Computed values

HSE06 gives L12 lanthanum tristannide a calculated energy gap of 0.00 eV. Experiment gives it a band gap of 0 eV (a metal, no gap).

evGW0@PBEsol predicts that Ge₂SiN₄ (I4̄2d) (+2% uniaxial strain along [001]) has a calculated energy gap of 4.51 eV.

HSEsol predicts that infinite-layer NiGdO₂ (at 4 GPa) has a calculated energy gap of 0.00 eV.

mBJ gives ordered Zn₀.₂₅Cd₀.₇₅S (I4̄2m) a calculated energy gap of 2.75 eV.

sX-LDA predicts that MgFe₂MnN (P4/mmm) (+2% biaxial strain in the (001) plane, other dimensions held) has a calculated energy gap of 0.00 eV.

MN15-L predicts that TiHfS₂Se₂ (P3̄m1) (-0.5% biaxial strain in the (0001) plane) has a calculated energy gap of 0.00 eV.

BLYP predicts that AlRh₂Nb (Fm3̄m) has a calculated energy gap of 0.00 eV.

HSE06+D3 predicts that SnS2 (P21/c) (-1% biaxial strain in the (100) plane) has a calculated energy gap of 3.06 eV. In the lab, unstrained SnS2 (berndtite, P-3m1) shows a band gap of 2.1 eV.

HSE06 gives In₃RhIr₂Zr₃ (P6̄2m) (on the lattice of Zr3Ir2RhAl3) a calculated energy gap of 0.00 eV.

TASK predicts that AuTi₄AsO₂ (P6̄m2) has a calculated energy gap of 0.00 eV.

SOGGA11 predicts that Rb₄F₃Br (Pmmm) has a calculated energy gap of 3.91 eV.

SCAN+rVV10 predicts that Pt₈Rh (I4/mmm) has a calculated energy gap of 0.00 eV.

revM11 predicts that rhombohedral Bi2Se3 (R-3m) has a calculated energy gap of 5.37 eV. In the lab, it shows a band gap of 0.27 eV (tetradymite, 298 K).

vdW-DF3-opt2 gives Pd₄Mo (I4/m) (+2% biaxial strain in the (001) plane) a calculated energy gap of 0.00 eV.

SCAN+rVV10 gives Bi2O2Te (I4/mmm) (+2.4% biaxial strain in the (100) plane) a calculated energy gap of 0.00 eV.

HSE12s gives moncheite (platinum ditelluride) (-1% biaxial strain in the (0001) plane) a calculated energy gap of 0.00 eV. When PtTe2 (layered 1T, P-3m1) is measured, the band gap is 0.5 eV (monolayer, scanning tunneling spectroscopy).

PBEsol+D3(BJ) gives CsNaCd2Sb2 (P-3m1) (+3% uniaxial strain along [1-100]) a calculated energy gap of 0.00 eV.

r2SCAN gives CrHf₄C₂N₃ (I4mm) (on the lattice of Ti4CrC2N3) a calculated energy gap of 0.00 eV.

TM predicts that PbHgSe₂ (P4̄m2) has a calculated energy gap of 0.69 eV.

PBEsol predicts that Zn₂HgCdS₄ (I4̄2m) (-2% uniaxial strain along [001]) has a calculated energy gap of 0.98 eV.

r²SCAN+rVV10 gives InGaTe2 (I222) (remark: doubtful: the gap is so narrow that the bands may be crossed or inverted) a calculated energy gap of 0.05 eV.

r2SCAN gives Ni₂Pt₃Fe (P1̄) (C2/m order) a calculated energy gap of 0.00 eV.

TASK predicts that Ca2UAs2O10 (C2/m) has a calculated energy gap of 2.57 eV.

r2SCAN gives Nb3CN2 (Immm) (+4.5% shear strain between [010] and [001]) a calculated energy gap of 0.00 eV.